C8H10O4 (P21/c): theory against experiment

Volume. Measurements give 9.38 Å³/atom (293 K, diffraction). Calculations give 8.53 Å³/atom with r²SCAN+rVV10.